Relaxed structures from a DFT study of Be on Zr's site in PbZrO3 (Pbam)

They can include metastable forms and reference structures, such as a clean host or a free molecule. Learned potentials proposed many of the starting structures, and made any amorphous part.

A periodic cell (BeO96Pb32Zr31), relaxed in r2SCAN:
160
Lattice="0 11.8259 -8.2202 0 -11.8259 -8.2202 -11.8314 0 -8.2202" pbc="T T T"
O -8.748 -0.067 -22.401
O -11.707 0.167 -22.36
O -10.536 -1.776 -20.558
Pb -10.65 1.441 -20.579
O -10.44 3.895 -20.385
O -5.887 0.118 -18.971
O -11.747 0.105 -18.807
O -11.806 -5.851 -18.685
O -8.776 -0.043 -18.679
O -11.697 6.03 -18.568
Zr -10.44 -7.356 -18.492
Zr -10.277 -1.427 -18.5
Zr -7.442 1.524 -18.46
Zr -10.448 4.423 -18.378
O -11.699 -8.983 -18.277
O -9.117 -3.125 -18.328
O -6.167 -2.741 -18.287
O -5.827 2.921 -18.131
O -11.779 2.933 -18.046
O -8.85 2.95 -17.999
O -4.735 -1.123 -16.463
O -1.219 1.12 -16.462
O -7.746 7.124 -16.478
O -10.597 10.545 -16.452
O -10.295 -7.127 -16.374
O -7.698 -4.678 -16.417
Pb -10.112 -4.366 -16.412
Pb -7.146 -1.477 -16.43
O -10.617 -1.224 -16.445
O -7.103 1.088 -16.438
Pb -10.604 1.536 -16.42
Pb -4.703 1.591 -16.412
Pb -7.641 4.351 -16.4
O -10.018 4.94 -16.394
Pb -10.151 7.472 -16.413
Pb -10.616 -10.041 -16.298
Pb -7.91 -7.37 -16.211
Be -11.217 -7.291 -15.068
O -11.824 -8.734 -14.826
O -11.68 2.873 -14.66
O -5.813 2.894 -14.689
O -8.753 3.04 -14.691
O -2.856 3.073 -14.672
O -8.713 -8.866 -14.571
O -9.117 -3.191 -14.555
O -3.191 -3.106 -14.589
O -6.11 -2.724 -14.611
O -0.259 -2.704 -14.529
O -9.12 8.692 -14.523
Zr -4.495 -7.368 -14.394
Zr -7.253 -4.392 -14.368
Zr -10.297 -1.473 -14.382
Zr -4.362 -1.418 -14.387
Zr -7.457 1.474 -14.366
Zr -1.526 1.528 -14.406
Zr -10.403 4.472 -14.36
Zr -4.508 4.465 -14.367
Zr -7.356 7.391 -14.394
Zr -10.26 10.41 -14.396
O -5.717 -5.733 -14.295
O -2.889 0.002 -14.258
O -8.82 -0.065 -14.236
O -11.764 6.003 -14.213
O -5.88 5.988 -14.249
O -8.565 -6.068 -14.048
O -2.866 -5.94 -14.007
O -11.805 -0.007 -14.026
O -5.859 0.077 -14.008
O -8.801 5.862 -13.98
O -2.94 5.893 -14.037
Pb -8.43 -7.653 -12.699
Pb -1.599 4.519 -12.496
Pb -10.036 -4.366 -12.384
Pb -4.133 -4.387 -12.352
Pb -1.149 -1.559 -12.364
O -7.431 -9.547 -12.286
O -4.291 -7.719 -12.349
Pb -1.795 -7.341 -12.338
O -7.54 -4.027 -12.349
O -1.638 -4.016 -12.337
O -10.513 -1.907 -12.347
O -4.565 -1.802 -12.333
Pb -7.086 -1.433 -12.296
Pb -10.7 1.49 -12.305
Pb -4.767 1.49 -12.269
O -7.266 1.839 -12.318
O -1.279 1.888 -12.335
O -10.2 4.085 -12.32
O -4.323 4.093 -12.336
Pb -7.707 4.519 -12.271
Pb -4.096 7.388 -12.341
Pb -10.021 7.476 -12.322
O -7.532 7.706 -12.317
O -4.622 9.962 -12.33
Pb -7.09 10.325 -12.293
O -8.655 -6.235 -10.896
O -2.883 -5.974 -10.652
O -11.804 -0.015 -10.685
O -5.894 0.027 -10.637
O -2.87 5.847 -10.65
O -8.84 5.865 -10.566
O -8.805 -0.088 -10.464
O -5.775 -5.765 -10.397
O -2.939 -0.021 -10.411
O -5.851 5.988 -10.441
Zr -1.523 -10.362 -10.27
Zr -4.538 -7.367 -10.323
Zr -7.346 -4.495 -10.334
Zr -1.437 -4.43 -10.291
Zr -10.294 -1.479 -10.285
Zr -4.385 -1.458 -10.277
Zr -7.486 1.501 -10.259
Zr -1.53 1.465 -10.272
Zr -4.471 4.473 -10.299
Zr -7.336 7.386 -10.253
Zr -1.413 7.377 -10.285
Zr -4.388 10.342 -10.282
O -9.193 -3.273 -10.187
O -3.212 -3.131 -10.084
O -6.176 -2.803 -10.089
O -0.243 -2.747 -10.097
O -3.174 8.717 -10.124
O -0.258 9.068 -10.1
O -2.87 -8.821 -10.042
O -5.747 2.833 -10.039
O -8.786 3.031 -9.97
O -2.858 3.008 -9.928
Pb -1.856 -7.426 -8.32
O -1.82 -4.705 -8.257
Pb -7.135 -1.557 -8.273
Pb -4.643 1.614 -8.294
O -4.18 -7.004 -8.241
Pb -4.218 -4.409 -8.245
Pb -1.21 -1.545 -8.224
O -4.765 -1.166 -8.206
O -7.119 1.091 -8.211
O -1.234 1.071 -8.205
Pb -1.757 4.357 -8.231
O -4.134 4.841 -8.229
O -1.768 7.144 -8.218
Pb -4.185 7.413 -8.188
Pb -1.195 10.334 -8.203
O -5.773 2.9 -6.497
O -2.813 3.053 -6.462
O -3.151 -3.092 -6.351
O -0.163 -2.861 -6.444
O -6.16 -2.757 -6.382
O -0.058 -6.023 -6.225
Zr -1.391 -4.488 -6.209
Zr -4.384 -1.492 -6.156
Zr -7.347 1.42 -6.21
Zr -1.535 1.458 -6.176
Zr -1.42 7.397 -6.173
O -2.992 0.017 -5.92
O -5.861 0.095 -5.621
O -1.536 -4.163 -4.141
Pb -1.171 -1.515 -4.065
Pb -4.5 1.354 -4.081
O -1.314 1.826 -4.121
O -2.955 -0.021 -2.329

A periodic cell (BeO96Pb32Zr31, charge -1, atomic moments summing to 0.9 μB), relaxed in r2SCAN:
160
Lattice="0 11.8259 -8.2202 0 -11.8259 -8.2202 -11.8314 0 -8.2202" pbc="T T T"
O -8.801 -0.065 -22.412
O -11.777 0.094 -22.273
O -10.469 4.18 -20.651
O -10.535 -1.816 -20.561
Pb -10.731 1.466 -20.558
O -5.905 0.037 -18.93
O -11.788 0.058 -18.858
O -8.815 -0.07 -18.681
Zr -10.443 -7.342 -18.57
Zr -10.309 -1.477 -18.492
Zr -7.47 1.488 -18.517
Zr -10.479 4.456 -18.51
O -9.14 -3.145 -18.264
O -6.173 -2.776 -18.313
O -8.814 3.024 -18.313
O -5.772 2.847 -18.217
O -11.726 2.872 -18.229
O -10.122 -7.241 -16.567
O -7.712 -4.755 -16.452
Pb -7.159 -1.484 -16.459
O -4.756 -1.13 -16.471
O -7.124 1.119 -16.474
Pb -10.648 1.517 -16.475
Pb -7.689 4.39 -16.492
O -10.076 4.82 -16.494
O -7.755 7.047 -16.486
Pb -10.128 7.492 -16.453
O -10.622 10.575 -16.453
O -10.66 -1.164 -16.446
Pb -4.718 1.564 -16.424
Pb -7.863 -7.337 -16.273
Pb -10.12 -4.487 -16.333
Pb -10.518 -9.662 -16.138
O -6.103 -2.77 -14.673
O -11.67 2.825 -14.686
O -5.799 2.847 -14.691
O -8.726 3.075 -14.716
O -8.66 -8.85 -14.571
O -9.092 -3.151 -14.625
O -3.189 -3.108 -14.649
O -0.257 -2.752 -14.577
O -2.874 3.058 -14.62
O -9.104 8.721 -14.624
O -11.802 -8.758 -14.473
Zr -4.505 -7.391 -14.386
Zr -7.282 -4.405 -14.385
Zr -10.313 -1.478 -14.372
Zr -4.39 -1.45 -14.394
Zr -7.479 1.471 -14.407
Zr -1.566 1.496 -14.37
Zr -10.432 4.455 -14.431
Zr -4.543 4.451 -14.389
Zr -7.379 7.376 -14.41
Zr -10.292 10.401 -14.405
O -5.857 -5.867 -14.274
O -8.846 -0.057 -14.267
O -2.925 -0.022 -14.267
O -5.962 5.914 -14.308
O -8.757 -5.924 -14.11
O -2.944 -5.929 -14.001
O -5.895 0.036 -14.042
O -8.892 5.9 -14.04
O -3 5.888 -14.032
Be -11.272 -7.429 -13.81
Pb -8.202 -7.554 -12.707
Pb -10.074 -4.519 -12.472
O -7.534 -4.045 -12.364
Pb -1.157 -1.527 -12.353
O -7.245 1.814 -12.363
O -10.201 4.048 -12.412
Pb -10.066 7.406 -12.372
O -7.567 7.748 -12.357
Pb -4.716 -10.346 -12.335
O -7.221 -9.886 -12.347
O -4.303 -7.752 -12.339
Pb -1.817 -7.378 -12.298
Pb -4.136 -4.457 -12.341
O -1.664 -4.032 -12.34
O -10.526 -1.873 -12.343
O -4.568 -1.831 -12.347
Pb -7.115 -1.421 -12.31
Pb -4.794 1.461 -12.312
O -1.361 1.805 -12.311
O -4.365 4.096 -12.325
Pb -7.748 4.437 -12.318
Pb -4.136 7.43 -12.311
O -4.574 9.959 -12.344
Pb -7.094 10.325 -12.29
Pb -10.698 1.53 -12.243
Pb -1.93 4.44 -12.244
O -8.845 -6.018 -10.804
O -2.959 -5.919 -10.693
O -5.913 -0.004 -10.692
O -8.897 5.912 -10.72
O -2.993 5.897 -10.626
O -0.021 -5.874 -10.512
O -8.822 -0.069 -10.503
O -5.87 -5.852 -10.388
O -2.972 -0.033 -10.402
O -5.965 5.929 -10.43
O -0.012 5.962 -10.414
Zr -4.522 -7.374 -10.287
Zr -7.371 -4.481 -10.344
Zr -1.456 -4.437 -10.275
Zr -10.296 -1.462 -10.288
Zr -4.401 -1.49 -10.29
Zr -1.567 1.441 -10.272
Zr -7.48 1.484 -10.282
Zr -4.575 4.465 -10.257
Zr -7.392 7.395 -10.286
Zr -1.452 7.409 -10.27
Zr -4.389 10.389 -10.288
Zr -1.517 -10.332 -10.235
O -11.654 2.825 -10.177
O -8.705 3.071 -10.177
O -2.795 -8.733 -10.068
O -9.121 -3.158 -10.084
O -6.162 -2.816 -10.073
O -0.254 -2.779 -10.068
O -5.735 2.784 -10.059
O -3.213 8.713 -10.065
O -0.251 9.039 -10.059
O -3.197 -3.132 -10.026
O -2.822 3.069 -10.033
Pb -7.147 -1.576 -8.264
Pb -4.669 1.533 -8.26
O -1.209 -10.537 -8.196
O -4.149 -7.052 -8.232
O -1.773 -4.815 -8.222
Pb -4.202 -4.422 -8.192
Pb -1.215 -1.558 -8.168
O -4.773 -1.149 -8.231
O -7.108 1.098 -8.242
O -1.202 1.107 -8.228
Pb -1.782 4.37 -8.242
O -4.164 4.775 -8.226
O -1.81 7.075 -8.222
Pb -4.204 7.449 -8.22
Pb -1.166 10.386 -8.217
Pb -1.755 -7.449 -8.144
O -0.139 -2.938 -6.457
O -3.14 -3.113 -6.406
O -6.12 -2.832 -6.441
O -5.702 2.79 -6.435
O -2.788 3.072 -6.449
Zr -4.377 -1.493 -6.176
Zr -7.376 1.374 -6.2
Zr -1.537 1.457 -6.165
Zr -1.449 7.389 -6.174
Zr -1.417 -4.521 -6.137
O -2.976 -0.006 -6.042
O -0.001 5.945 -6.038
O -0.078 -6.031 -5.885
O -0.032 -0.058 -5.833
O -5.876 -0.008 -5.732
O -1.68 -4.094 -4.106
Pb -1.177 -1.431 -4.056
O -1.335 1.799 -4.125
O -0.022 -0.028 -2.439
O -2.932 -0.016 -2.219

A periodic cell (BeO48Pb16Zr15, charge -2), relaxed in r2SCAN with forces of up to 0.13 eV/Å left:
80
Lattice="-5.9157 0 8.2202 5.9157 0 8.2202 0 11.8259 0" pbc="T T T"
Be 0.648 4.433 1.508
O -0.111 8.916 1.814
O 0.161 2.98 1.924
Zr -1.42 7.375 2.025
O -0.045 5.727 2.118
O 0.031 0.036 2.365
Pb 1.328 1.957 3.691
Pb 1.541 6.705 3.755
Pb -1.722 4.38 3.871
O -1.317 1.786 4.128
O -1.609 7.649 4.124
O 1.284 10.029 4.118
Pb -1.087 10.497 4.074
O 1.629 4.316 4.196
O -3.019 0.085 6.029
O -0.056 5.839 6.037
O -3.089 5.997 6.001
O 2.896 5.962 6.023
O -0.176 11.615 5.987
O 2.869 0.07 6.11
Zr 1.559 10.344 6.112
Zr 4.372 1.442 6.168
Zr -1.519 1.524 6.162
Zr 1.359 4.409 6.236
Zr -1.399 7.342 6.182
Zr -4.338 10.398 6.167
O 3.132 3.088 6.322
O 0.225 2.73 6.392
O -3.012 8.828 6.448
O -2.85 3.037 6.49
O -0.015 8.842 6.507
O 2.944 8.861 6.512
Pb 4.171 4.52 7.965
Pb 1.755 7.447 8.08
Pb -4.154 7.558 8.148
Pb -1.156 10.309 8.052
Pb 4.802 10.278 8.107
O -1.137 1.141 8.242
O 4.716 1.278 8.236
Pb 1.263 1.45 8.157
Pb -4.659 1.765 8.215
O -1.705 7.088 8.233
O -4.633 10.604 8.244
O 1.244 10.714 8.24
O 1.78 4.686 8.264
O 4.163 7.014 8.25
O -4.442 4.481 8.373
Pb -2.102 4.478 8.651
O -3.089 8.735 10.036
O 0.226 2.777 10.15
O 2.818 8.696 10.08
O -0.118 9.044 10.064
O 3.171 3.125 10.241
Zr -1.44 1.358 10.274
Zr 4.378 1.473 10.256
O -2.756 2.903 10.324
Zr 1.412 4.445 10.286
Zr -1.373 7.438 10.278
Zr -4.334 10.337 10.295
Zr 1.587 10.338 10.266
O 2.984 0.017 10.418
O 0.052 5.934 10.383
O -2.797 5.872 10.54
O -2.853 11.724 10.486
O 2.958 5.898 10.685
O 0.08 11.781 10.706
Pb -1.929 4.309 12.165
Pb 1.835 7.392 12.293
O -1.438 7.712 12.338
Pb -1.101 10.333 12.261
Pb 1.19 1.604 12.354
O -1.245 1.712 12.37
O 1.595 4.113 12.379
O 1.369 9.959 12.353
O -0.12 11.65 14.165
Zr -1.442 7.371 14.324
Zr 1.44 4.466 14.401
O -0.125 5.777 14.387
O 0.223 2.734 14.565
O -0.031 8.845 14.743

A periodic cell (BeO48Pb16Zr15, charge -2), relaxed in r2SCAN with forces of up to 0.14 eV/Å left:
80
Lattice="-5.9157 0 8.2202 5.9157 0 8.2202 0 11.8259 0" pbc="T T T"
O -0.158 8.961 1.789
O 0.145 2.663 1.888
O 0.16 5.986 2.043
Zr -1.355 7.337 2.032
O -0.073 11.7 2.38
Pb 1.25 1.916 3.731
Pb 1.731 7.228 4.025
O -1.345 1.794 4.134
Pb -1.777 4.462 4.133
O -1.567 7.668 4.1
O 1.316 9.948 4.12
Pb -1.132 10.411 4.113
O 1.659 4.106 4.252
O -2.936 5.888 5.807
O 2.863 6.001 5.918
O -0.106 11.68 5.941
O -2.955 0.028 6.003
O -0.028 5.855 6.061
Zr 1.573 10.38 6.13
O 3.002 11.814 6.052
Zr -1.48 1.484 6.169
Zr 4.388 1.493 6.186
Zr 1.446 4.437 6.243
Zr -1.382 7.351 6.172
Zr -4.359 10.422 6.152
O -3.109 8.751 6.301
O -0.089 8.905 6.441
O 0.182 2.808 6.489
O -2.789 3.073 6.496
O 2.844 8.802 6.457
O 3.122 3.048 6.557
Pb 1.785 7.433 8.142
Pb -4.198 7.652 8.137
Pb -1.141 10.322 8.087
O 4.723 1.09 8.228
Pb 1.28 1.551 8.216
O -1.793 7.111 8.202
O 4.162 7.052 8.214
Pb 4.726 10.288 8.21
O -4.674 10.546 8.207
O 1.212 10.651 8.236
O -1.154 1.096 8.252
Pb -4.677 1.737 8.333
Pb 4.223 4.358 8.346
O -4.207 4.79 8.3
O 1.806 4.783 8.306
Pb -1.883 4.359 8.353
Be -4.429 5.32 9.795
O 3.114 3.03 10.044
O 0.25 2.765 10.093
O -2.69 2.984 10.143
O -3.161 8.715 10.057
O 2.785 8.674 10.084
O -0.187 8.97 10.052
Zr -1.441 7.399 10.24
Zr -1.475 1.367 10.283
Zr 4.367 1.422 10.278
Zr 1.409 4.451 10.316
Zr 1.545 10.3 10.275
Zr -4.383 10.36 10.305
O -0.047 5.88 10.399
O -2.951 11.798 10.434
O -3.095 5.884 10.466
O 2.938 11.763 10.469
O 3.049 5.822 10.655
O 0.036 11.772 10.727
Pb -2.026 4.337 12.005
Pb 1.183 1.492 12.321
Pb 1.875 7.44 12.344
O -1.701 7.648 12.298
O 1.328 9.935 12.338
O -1.303 1.826 12.362
O 1.658 4.073 12.375
Pb -1.128 10.319 12.401
O 0.01 11.812 14.004
O 0.047 5.963 14.272
Zr 1.417 4.484 14.425
Zr -1.446 7.344 14.35
O -0.188 8.999 14.56
O 0.174 2.855 14.708

A periodic cell (BeO48Pb16Zr15, charge -2), relaxed in r2SCAN:
80
Lattice="-5.9157 0 8.2202 5.9157 0 8.2202 0 11.8259 0" pbc="T T T"
O -0.293 9.125 1.822
O 0.001 2.842 2.005
O 0.034 6.209 2.246
O 0.027 0.005 2.349
Pb -0.94 4.513 3.506
Pb 1.152 1.628 3.799
O 1.541 4.269 3.98
Pb 1.73 7.325 3.956
Pb -1.22 10.461 4.016
O -1.308 1.641 4.083
O -1.72 7.777 4.085
O 1.272 9.982 4.092
O -3.099 6.056 5.799
O 2.939 0.029 5.949
O -3.051 0.091 5.945
O -0.056 5.877 5.927
O 2.896 5.976 6.011
O -0.166 11.641 5.971
Zr -1.549 1.51 6.11
Zr -4.321 4.473 6.063
Zr 1.424 4.472 6.075
Zr 1.535 10.393 6.097
Zr 4.38 1.475 6.166
O -2.842 3.05 6.226
Zr -1.495 7.374 6.158
Zr -4.334 10.34 6.184
O 0.209 2.788 6.294
O 3.182 3.164 6.26
O -2.928 8.941 6.314
O 2.849 8.811 6.401
O -0.036 8.828 6.498
Pb 4.153 4.547 8.011
Pb 1.656 7.471 8.002
Pb -1.199 10.355 7.968
O -4.203 4.525 8.125
O -1.269 1.214 8.212
O 4.628 1.201 8.197
Pb 1.139 1.649 8.184
O 1.72 4.649 8.152
O -1.775 7.012 8.197
O 4.216 7.101 8.199
Pb 4.758 10.377 8.168
O -4.704 10.616 8.202
O 1.205 10.685 8.195
Pb -4.659 2.143 8.395
Pb -1.762 4.472 8.475
Pb -4.396 6.839 8.651
O 0.048 2.928 9.891
O 2.635 8.696 10.017
O -0.259 9.029 10.022
O 2.966 2.974 10.097
Zr 4.286 1.455 10.225
Zr 1.468 4.459 10.239
Zr -1.429 7.409 10.227
Zr 4.384 7.508 10.234
O -3.274 8.589 10.184
Zr -4.376 10.36 10.231
Zr 1.466 10.375 10.223
Zr -1.515 1.467 10.296
O -2.882 3.085 10.256
O -0.03 5.916 10.276
O -2.995 5.768 10.389
O 3.018 11.678 10.426
O -2.945 11.817 10.459
O 0.014 0.062 10.649
O 2.986 5.872 10.559
Be -3.578 4.377 10.856
Pb 1.804 7.425 12.248
O -1.245 1.896 12.323
O 1.164 4.14 12.267
O -1.62 7.573 12.297
O 1.302 9.989 12.305
Pb -1.12 10.338 12.37
Pb 1.218 1.447 12.482
Pb -1.243 4.376 12.567
O -0.049 11.812 13.97
O -0.141 5.776 14.304
Zr -1.427 7.413 14.352
O -0.16 9.01 14.51
O 0.133 2.864 14.552

A periodic cell (BeO48Pb16Zr15), relaxed in r2SCAN with forces of up to 0.13 eV/Å left:
80
Lattice="-5.9157 0 8.2202 5.9157 0 8.2202 0 11.8259 0" pbc="T T T"
O 0.087 2.755 1.838
O -0.178 8.998 1.831
Zr -1.375 7.379 2.072
O 0.137 6.003 2.369
O 0.024 11.821 2.445
Be 1.456 5.236 2.729
Pb 1.135 1.765 3.806
Pb -1.551 4.574 3.916
O 1.533 4.325 4.031
O -1.365 1.854 4.1
O -1.678 7.673 4.115
O 1.368 9.973 4.128
Pb -1.184 10.444 4.122
Pb 1.709 7.643 4.321
O 0.035 0.018 5.804
O -2.793 5.704 5.776
O 3.052 5.809 5.932
O -2.821 11.661 5.923
O 0.064 6.031 6.044
O 3.095 11.717 6.01
Zr 1.359 4.485 6.146
Zr -1.527 1.445 6.17
Zr 4.391 1.474 6.172
Zr -1.476 7.399 6.195
Zr -4.358 10.36 6.209
Zr 1.526 10.454 6.169
O 3.041 3.022 6.322
O -3.259 8.601 6.326
O 2.691 8.665 6.341
O 0.055 2.906 6.4
O -0.211 8.998 6.363
O -3.101 2.711 6.686
O -4.244 4.734 8.099
O -1.115 0.964 8.199
O 4.638 1.107 8.205
Pb 1.207 1.633 8.158
Pb 4.05 4.438 8.196
O 1.706 4.753 8.203
O -1.838 7.059 8.239
O 4.181 7.083 8.235
Pb 1.714 7.444 8.224
Pb -1.222 10.301 8.206
Pb 4.754 10.373 8.24
O -4.689 10.649 8.226
O 1.198 10.604 8.228
Pb -4.609 2.591 8.37
Pb -4.267 7.312 8.433
Pb -1.908 4.543 8.509
O -2.997 2.658 9.785
O 0.076 2.852 9.921
O 2.995 2.951 9.951
O 2.733 8.625 10.116
O -3.215 8.66 10.1
O -0.202 8.96 10.061
Zr 4.3 1.42 10.217
Zr -1.462 1.372 10.268
Zr 1.379 4.43 10.287
Zr -1.478 7.408 10.322
Zr 1.532 10.316 10.275
Zr -4.369 10.402 10.274
O -0.067 5.883 10.377
O 3.068 5.745 10.54
O -3.023 5.765 10.492
O -2.794 11.646 10.493
O 3.03 11.673 10.473
O 0.087 11.808 10.674
O -1.281 1.849 12.31
O 1.55 3.967 12.289
Pb 1.807 7.571 12.317
O -1.693 7.652 12.349
O 1.357 9.928 12.339
Pb 1.228 1.401 12.365
Pb -1.911 4.528 12.364
Pb -1.186 10.385 12.412
O 0.062 0.023 13.969
O 0.053 5.996 14.136
Zr 1.456 4.584 14.223
Zr -1.421 7.405 14.412
O -0.252 9.07 14.577
O 0.109 2.909 14.786

A periodic cell (BeO48Pb16Zr15), relaxed in r2SCAN with forces of up to 0.20 eV/Å left:
80
Lattice="-5.9157 0 8.2202 5.9157 0 8.2202 0 11.8259 0" pbc="T T T"
O -0.168 9.036 1.83
O 0.206 2.567 1.998
O 0.119 5.995 2.022
Zr -1.377 7.359 2.012
Zr 1.485 10.328 2.107
O -0.091 11.774 2.573
Pb 0.976 1.542 3.76
O -1.377 1.903 4.132
Pb -1.761 4.491 4.064
Pb 1.714 7.298 4.082
O -1.579 7.697 4.075
O 1.343 9.902 4.122
Pb -1.213 10.286 4.173
O 1.709 3.418 4.377
O 0.342 0.335 5.548
O 2.927 5.831 5.738
O -2.875 5.886 5.825
O 0.095 5.931 5.935
O -2.724 11.713 6.004
Zr -1.355 7.338 6.14
Zr 1.604 10.389 6.117
O 3.17 11.694 6.085
Zr 4.424 1.514 6.211
Zr -1.5 1.559 6.199
O -3.181 8.703 6.233
Zr -4.318 10.481 6.157
Zr 1.471 4.374 6.266
O -0.258 9.137 6.301
O 2.756 8.729 6.394
O -2.847 3.036 6.493
O 0.033 2.953 6.695
O 3.09 2.969 6.705
Pb -4.18 7.668 8.082
Pb 4.703 10.327 8.125
O -1.215 0.988 8.239
Pb 1.248 1.542 8.24
O 4.118 7.053 8.176
O -1.755 7.237 8.174
Pb 1.756 7.454 8.232
Pb -1.217 10.204 8.219
O -4.647 10.599 8.222
O 1.155 10.647 8.171
O 4.764 1.086 8.263
Pb -1.832 4.423 8.276
Pb 4.221 4.4 8.338
O -4.231 4.848 8.271
O 1.781 4.816 8.272
Pb -4.618 1.799 8.367
Be -4.451 5.387 9.747
O -2.589 3.056 9.972
O 3.105 3.063 10.029
O 2.794 8.72 10.024
O -3.082 8.855 10.037
O -0.139 8.912 10.034
O 0.244 2.747 10.124
Zr 4.276 1.434 10.243
Zr -1.532 1.383 10.28
Zr 1.398 4.478 10.311
Zr -1.464 7.384 10.264
Zr 1.501 10.313 10.261
O -0.106 5.844 10.382
O 2.9 11.787 10.424
O -3.144 5.937 10.477
O 3.028 5.854 10.592
O -0.046 11.749 10.649
O -3.302 0.32 10.745
Pb -2.048 4.262 11.948
Pb 1.145 1.543 12.237
O -1.699 7.707 12.294
O 1.358 9.986 12.329
O -1.293 1.836 12.362
O 1.659 4.103 12.357
Pb 1.832 7.495 12.415
Pb -1.14 10.319 12.499
O 0.101 0.047 14.033
O 0.103 6.048 14.243
Zr -1.469 7.324 14.326
Zr 1.414 4.509 14.414
O -0.236 9.038 14.525
O 0.128 2.928 14.719

A periodic cell (BeO48Pb16Zr15), relaxed in HSE06 with forces of up to 0.11 eV/Å left:
80
Lattice="-5.9157 0 8.2202 5.9157 0 8.2202 0 11.8259 0" pbc="T T T"
Be 0.599 4.546 1.372
O -0.05 3.117 1.635
O -0.187 8.997 1.837
O -0.003 5.866 1.934
Zr -1.373 7.32 2.005
O 0.095 0.109 2.335
Pb -1.685 4.527 4.041
Pb 1.116 1.416 4.141
O -1.298 1.854 4.122
Pb 1.833 7.517 4.092
O -1.544 7.639 4.102
O 1.297 9.984 4.101
Pb -1.122 10.239 4.207
O 1.393 3.879 4.28
O 3.171 5.527 5.57
O 0.044 0.015 5.852
O -2.872 5.827 5.913
O -2.938 11.787 5.946
O 3.05 11.723 5.999
O 0.105 6.022 6.067
Zr -1.563 1.498 6.209
Zr 4.385 1.481 6.234
Zr -1.435 7.338 6.189
O 2.641 8.575 6.212
Zr -4.372 10.361 6.165
Zr 1.564 10.359 6.179
Zr 1.309 4.42 6.261
O -3.168 8.723 6.34
O -0.264 9.061 6.305
O -2.934 2.951 6.432
O 0.05 2.876 6.577
O 2.913 2.867 6.649
Pb 4.072 4.341 8.135
O 4.68 1.121 8.229
Pb 1.276 1.628 8.243
O 1.77 4.897 8.238
O 4.055 7.153 8.162
Pb -1.178 10.253 8.179
O -4.703 10.545 8.217
O 1.22 10.545 8.235
O -1.276 1.067 8.255
O -4.361 4.615 8.303
O -1.76 7.197 8.268
Pb -4.175 7.479 8.255
Pb 1.713 7.463 8.275
Pb 4.766 10.281 8.262
Pb -4.704 1.883 8.359
Pb -2.028 4.426 8.519
O 0.1 2.935 9.959
O 3.009 3.011 9.967
O -2.799 2.937 10.14
O -0.219 9.128 10.134
Zr -1.456 1.398 10.243
O -3.211 8.647 10.152
O 2.742 8.7 10.157
Zr 4.386 1.511 10.272
Zr 1.411 4.465 10.312
Zr -1.327 7.416 10.315
Zr -4.351 10.396 10.272
Zr 1.579 10.381 10.315
O 2.991 0.015 10.448
O 0.244 6.145 10.383
O -2.818 11.702 10.501
O -2.545 5.696 10.637
O 3.065 5.837 10.643
O 0.094 0.129 10.801
Pb -2.528 4.143 12.013
O 1.612 4.131 12.338
Pb 1.871 7.43 12.269
O -1.629 7.765 12.331
O 1.353 9.987 12.345
O -1.529 2.265 12.398
Pb -1.148 10.327 12.361
Pb 1.342 1.421 12.461
O 0.02 0.087 13.937
O 0.13 6.045 14.313
Zr -1.393 7.332 14.338
Zr 1.409 4.471 14.362
O -0.258 9.025 14.574
O 0.082 2.894 14.682

A periodic cell (BeO48Pb16Zr15, charge -1, net moment 1 μB), relaxed in HSE06 with forces of up to 0.12 eV/Å left:
80
Lattice="-5.9157 0 8.2202 5.9157 0 8.2202 0 11.8259 0" pbc="T T T"
O 0.019 3.096 1.95
O -0.132 8.925 1.851
Zr -1.391 7.34 2.109
O 0.087 0.047 2.226
O -0.101 5.775 2.204
Be 0.549 4.424 2.627
O 1.33 4.263 3.977
Pb 1.85 7.294 3.968
O -1.276 1.716 4.104
O -1.691 7.644 4.115
O 1.345 10.018 4.095
Pb 1.108 1.58 4.225
Pb -1.065 10.33 4.24
Pb -1.889 4.28 4.361
O 2.919 5.903 5.707
O 3.057 3.042 5.828
O 0.055 11.814 5.795
O -2.952 5.874 5.886
O -2.841 11.721 6.037
O 3.067 11.78 5.994
O -2.789 3.016 6.148
O -0.026 5.911 6.069
Zr -1.526 1.449 6.192
Zr 4.441 1.51 6.18
O 0.211 2.786 6.234
Zr 1.398 4.496 6.17
Zr -1.418 7.347 6.194
Zr -4.355 10.428 6.178
Zr 1.624 10.373 6.16
O -3.244 8.648 6.271
O -0.254 9.04 6.284
O 2.77 8.727 6.356
O -4.239 4.429 8.123
O 1.716 4.395 8.144
O -1.139 1.189 8.195
O 4.614 1.479 8.198
O -1.792 7.189 8.225
O 4.257 7.217 8.188
O -4.638 10.331 8.206
Pb -1.077 10.291 8.225
O 1.251 10.569 8.188
Pb 1.24 1.748 8.252
Pb -4.182 7.601 8.279
Pb 4.803 10.174 8.275
Pb 1.855 7.478 8.367
Pb -4.589 2.163 8.557
Pb -2.028 4.535 8.564
Pb 4.327 4.456 8.674
O 0.187 2.827 10.035
O 2.837 8.733 10.031
O -0.079 8.984 10.002
O -3.151 8.664 10.098
O -2.758 2.905 10.181
O 3.095 3.036 10.15
O 2.99 5.859 10.205
Zr -1.421 1.329 10.276
Zr 4.382 1.44 10.272
Zr 1.403 4.471 10.255
O 0.072 5.972 10.251
Zr -1.33 7.434 10.288
Zr -4.34 10.403 10.298
Zr 1.597 10.388 10.29
O 3.049 11.777 10.344
O -2.826 11.698 10.353
O 0.111 11.793 10.524
O -2.742 5.818 10.58
Pb -2.336 4.155 12.04
O -1.178 1.734 12.283
O 1.625 4.191 12.281
O -1.638 7.773 12.292
O 1.382 9.99 12.331
Pb 1.167 1.642 12.451
Pb 1.798 7.532 12.535
Pb -1.123 10.331 12.511
O 0.039 0.002 14.077
O 0.04 6.026 14.225
Zr -1.474 7.345 14.35
O 0.204 2.824 14.422
Zr 1.339 4.523 14.359
O -0.254 9.041 14.469
